Calculated properties

HSE06 hybrid DFT gives the (11-20) surface of Gd2Tl (P63/mmc) (5.4 Å film) a computed band gap of 0.0 eV.
HSE06 hybrid DFT gives a (010) slab of AlGa2As3 (Cc) (10.4-Å-thick slab) a computed band gap of 1.9 eV.
HSE06 hybrid DFT predicts that a (11-20) slab of CdKSbCl6 (P312) (10.3-Å-thick slab) has a computed band gap of 4.4 eV.
HISS+SOC predicts that a (100)-oriented film of AlAu6Pd2 (with a thickness of about 14 Å, orientation given in the ordered crystal's own axes) has a computed band gap of 0.0 eV.
AM05 gives AlInSb2 (P3m1) a computed band gap of 0.3 eV.
optB86b-vdW predicts that YSc2In3Te6 (C2/m) has a computed band gap of 0.0 eV.
DFT (PBEsol) predicts that Ag5Au7 (C2/m) has a computed band gap of 0.0 eV.
HISS gives a (11-20) slab of Zn3HgSe4 (P3m1) (4.1-Å-thick slab) a computed band gap of 3.5 eV.
HISS predicts that a (001) slab of Zn2V3N (P4_132) (6.5-Å-thick slab) has a computed band gap of 0.0 eV.
HSE06 hybrid DFT predicts that a (110) slab of RhZrMg2 (P4mm) (4.6-Å-thick slab) has a computed band gap of 0.0 eV.
r2SCAN meta-GGA predicts that a (100) slab of orthorhombic TiLaO3 (8.4-Å-thick slab) has a computed band gap of 0.0 eV. Experimentally, bulk TiLaO3 (Pnma) has a band gap of 0.2 eV (300 K, optical conductivity).
HSE03 gives the (110) surface of Ti4IrCu (P4/mmm) (4.2 Å film) a computed band gap of 0.0 eV.
DFT-LDA predicts that AlFeRuTi (F-43m) has a computed band gap of 0.0 eV.
HISS gives a (110)-oriented film of AgAuHf (thickness ≈ 8 Å) a computed band gap of 0.0 eV.
DFT (PBEsol) gives a (110) film of Sr2PdCuAs4 (about 8 Å thick (on the ordered crystal's own axes), with Ni for the outermost Pd) a computed band gap of 0.0 eV.
r2SCAN meta-GGA gives Lu2Y3LaN6 (C2) (remark: doubtful: two programs disagree under PBEsol) a computed band gap of 0.5 eV.
HSE06 hybrid DFT gives a (100) slab of AuRa2O3 (Immm) (7.7-Å-thick slab) a computed band gap of 0.0 eV.
WC gives AlNiCuTi (F-43m) a computed band gap of 0.0 eV.
HSE06 hybrid DFT gives a (010) slab of AuSrSbSe3 (P2_1/m) (8.0-Å-thick slab) a computed band gap of 1.5 eV.
HSEsol+SOC predicts that PtNiCo2B4 (Cm) has a computed band gap of 0.0 eV.
HSE06 hybrid DFT gives a (010) slab of Al2GaInN4 (C2/m) (7.5-Å-thick slab) a computed band gap of 0.6 eV.
HISS+SOC predicts that Co2ZrGe2 (I4/mmm) has a computed band gap of 0.0 eV.
DFT (PBEsol) predicts that the (010) surface of Cd3Zn2SeTe4 (Imm2) (6.6 Å film) has a computed band gap of 1.2 eV.
r2SCAN0 predicts that Ag2ZnSnS4 (I-42m) has a computed band gap of 2.4 eV.